Computed values

We ran SevenNet-l3i5 (machine-learned potential) on tetragonal CrTa₅ (P4/mmm) and found that its lowest q = 0 optical phonon frequency ν_opt (minus sign if imaginary) is 52.06 cm⁻¹.
When orthorhombic Ca₃SiO (Imma) (-2.4% [010] uniaxial strain) is calculated with r²SCAN, the lowest q = 0 optical phonon frequency ν_opt (minus sign if imaginary) is 12.10 cm⁻¹.
We ran PET-OMAD-S (machine-learned potential) on tetragonal BaKSeCl (P4/mmm) and found that its lowest q = 0 optical phonon frequency ν_opt (minus sign if imaginary) is 58.86 cm⁻¹, its average κL at 300 K is 2.692 W m⁻¹ K⁻¹, its phonon thermal conductivity perpendicular to the c-axis at 300 K is 2.962 W m⁻¹ K⁻¹, its phonon thermal conductivity along the c-axis at 300 K is 2.152 W m⁻¹ K⁻¹ and its mean phonon thermal conductivity κph at 300 K, excluding phonon-isotope scattering is 2.714 W m⁻¹ K⁻¹.
We ran GGA-PBEsol on orthorhombic Zn₂MgSe₃ (Cmc2₁) (at the lattice parameters of MgZn₂S₃) and found that its lowest q = 0 optical phonon frequency ν_opt (minus sign if imaginary) is 19.14 cm⁻¹, its ⟨ε∞⟩ is 6.233 and its isotropically averaged refractive index n(λ → ∞) is 2.497.
We ran HSE06 on tetragonal CoRuSrAs₂ (I-4m2) and found that its lowest q = 0 optical phonon frequency ν_opt (minus sign if imaginary) is 104.1 cm⁻¹.
When rhombohedral AlGa₄PAs₄ (R3m) (ε_biax = -2.25% in the (0001) plane, all other strains zero) is calculated with r²SCAN, the lowest q = 0 optical phonon frequency ν_opt (minus sign if imaginary) is 47.68 cm⁻¹.
When orthorhombic Pd₂Co₃La (Cmmm) (-2% [010] uniaxial strain) is calculated with r²SCAN, the lowest q = 0 optical phonon frequency ν_opt (minus sign if imaginary) is 72.91 cm⁻¹.
When trigonal NaCsPH (P3m1) is calculated with MACE-MPA-0 (machine-learned potential), the lowest q = 0 optical phonon frequency ν_opt (minus sign if imaginary) is 81.57 cm⁻¹.
We ran HSE06 on orthorhombic Al₂GaScN₄ (Cmmm) (-1.5% [100] uniaxial strain) and found that its lowest q = 0 optical phonon frequency ν_opt (minus sign if imaginary) is 197.7 cm⁻¹.
When B4P2AsSb (P3m1) is calculated with GFN1-xTB (tight binding), the lowest q = 0 optical phonon frequency ν_opt (minus sign if imaginary) is 83.68 cm⁻¹.
When orthorhombic K₃FrBr₄ (Cmmm) (at the lattice parameters of FrRb₃Br₄) is calculated with r²SCAN, the lowest q = 0 optical phonon frequency ν_opt (minus sign if imaginary) is 32.03 cm⁻¹.
When rhombohedral PdSrH₂ (R-3m) is calculated with GGA-PBEsol, the lowest q = 0 optical phonon frequency ν_opt (minus sign if imaginary) is 92.18 cm⁻¹.
We ran GFN1-xTB (tight binding) on rhombohedral LiCu₄I₅ (R-3m) and found that its lowest q = 0 optical phonon frequency ν_opt (minus sign if imaginary) is 37.68 cm⁻¹.
When MnP-type palladium monosilicide (Pnma) (-3.6% [001] uniaxial strain, lateral dimensions fixed) is calculated with GGA-PBEsol, the lowest q = 0 optical phonon frequency ν_opt (minus sign if imaginary) is 100.5 cm⁻¹.
We ran r²SCAN on SrHfAu2 (P4/mmm) (on the lattice of SrHfPd2) and found that its lowest q = 0 optical phonon frequency ν_opt (minus sign if imaginary) is 75.45 cm⁻¹.
When LaCoRh (Imma) is calculated with r²SCAN (remark: not the ground state), the lowest q = 0 optical phonon frequency ν_opt (minus sign if imaginary) is 92.66 cm⁻¹.
When tetragonal PbCs₂Br₂At₂ (I4/mmm) (under an applied pressure of 1.5 GPa) is calculated with r²SCAN, the lowest q = 0 optical phonon frequency ν_opt (minus sign if imaginary) is 21.92 cm⁻¹ and the ⟨ε∞⟩ is 4.141.
When tetragonal Rh₂TiGe₂ (I4/mmm) (biaxially strained by +1% in the (001) plane) is calculated with PET-OMat-S (machine-learned potential), the lowest q = 0 optical phonon frequency ν_opt (minus sign if imaginary) is 40.02 cm⁻¹.
We ran HSE06 on orthorhombic AlB₃P₂Sb₂ (Cmm2) (under an applied pressure of 12 GPa) and found that its lowest q = 0 optical phonon frequency ν_opt (minus sign if imaginary) is 99.14 cm⁻¹.
We ran SevenNet-0 (machine-learned potential) on tetragonal Tl₃H₂F (I4/mmm) and found that its lowest q = 0 optical phonon frequency ν_opt (minus sign if imaginary) is -471.5 cm⁻¹.
We ran r2SCAN+rVV10 on trigonal WZrS₂Te₂ (P3m1) and found that its lowest q = 0 optical phonon frequency ν_opt (minus sign if imaginary) is 21.65 cm⁻¹.
We ran r²SCAN on tetragonal AuNiZn₄ (P4/mmm) and found that its lowest q = 0 optical phonon frequency ν_opt (minus sign if imaginary) is 73.53 cm⁻¹.
We ran MACE-MPA-0 (machine-learned potential) on tetragonal PrOF (P4/nmm) and found that its lowest q = 0 optical phonon frequency ν_opt (minus sign if imaginary) is 88.72 cm⁻¹.
We ran r²SCAN on cadmium silicon phosphide chalcopyrite (ε_biax = +2% in the (100) plane, all other strains zero) and found that its lowest q = 0 optical phonon frequency ν_opt (minus sign if imaginary) is 71.39 cm⁻¹, its ⟨ε∞⟩ is 9.731 and its isotropically averaged refractive index n(λ → ∞) is 3.119. Experiment gives unstrained CdSiP2 (I-42d) a refractive index of 3.414 (at 632.8 nm, in the basal plane, 300 K).
We ran PET-OMat-S (machine-learned potential) on SnZrSe4 (I-4) and found that its lowest q = 0 optical phonon frequency ν_opt (minus sign if imaginary) is 38.23 cm⁻¹, its average κL at 300 K is 0.603 W m⁻¹ K⁻¹, its phonon thermal conductivity perpendicular to the c-axis at 300 K is 0.566 W m⁻¹ K⁻¹, its phonon thermal conductivity along the c-axis at 300 K is 0.676 W m⁻¹ K⁻¹ and its mean phonon thermal conductivity κph at 300 K, excluding phonon-isotope scattering is 0.606 W m⁻¹ K⁻¹.
When tetragonal In₂AgAsS₂ (I-4m2) (under an applied pressure of 4 GPa) is calculated with LDA, the lowest q = 0 optical phonon frequency ν_opt (minus sign if imaginary) is 24.21 cm⁻¹.
When CuBTeSe (Cc) is calculated with HSE06, the lowest q = 0 optical phonon frequency ν_opt (minus sign if imaginary) is 71.09 cm⁻¹.
We ran LDA on cubic AlCaF₆ (Fm-3m) and found that its lowest q = 0 optical phonon frequency ν_opt (minus sign if imaginary) is 21.46 cm⁻¹.
When monoclinic CdAg₂GeSe₃Te (Cm) (biaxially strained by +0.8% in the (010) plane) is calculated with GGA-PBEsol, the lowest q = 0 optical phonon frequency ν_opt (minus sign if imaginary) is 27.56 cm⁻¹.
When tetragonal AuPt₅ (P4/mmm) (biaxially strained by +1.2% in the (001) plane) is calculated with SevenNet-0 (machine-learned potential), the lowest q = 0 optical phonon frequency ν_opt (minus sign if imaginary) is 39.87 cm⁻¹.
We ran GGA-PBEsol on beta-cristobalite-type germanium dioxide (I-42d) and found that its lowest q = 0 optical phonon frequency ν_opt (minus sign if imaginary) is 145.6 cm⁻¹, its average κL at 300 K is 9.992 W m⁻¹ K⁻¹, its phonon thermal conductivity perpendicular to the c-axis at 300 K is 11.24 W m⁻¹ K⁻¹ and its mean phonon thermal conductivity κph at 300 K, excluding phonon-isotope scattering is 10.13 W m⁻¹ K⁻¹. Measurements on GeO2 (P42/mnm) find a thermal conductivity of 52.9 W/(m K) (film, 1100 nm, along c, 300 K, time-domain thermoreflectance).
When orthorhombic Ni₂Nb (Cmcm) is calculated with r²SCAN, the lowest q = 0 optical phonon frequency ν_opt (minus sign if imaginary) is 68.16 cm⁻¹.